compound, symmetry, functional, volume [Å³ per atom], experiment
Pb2Se2VO8Cl, P21, PET-OMat-S (machine-learned potential), 16.6, "volume = 15.75 Å³/atom (293 K, diffraction)"
CSi3, No. 115, PET-OMat-S (machine-learned potential), 14.9, -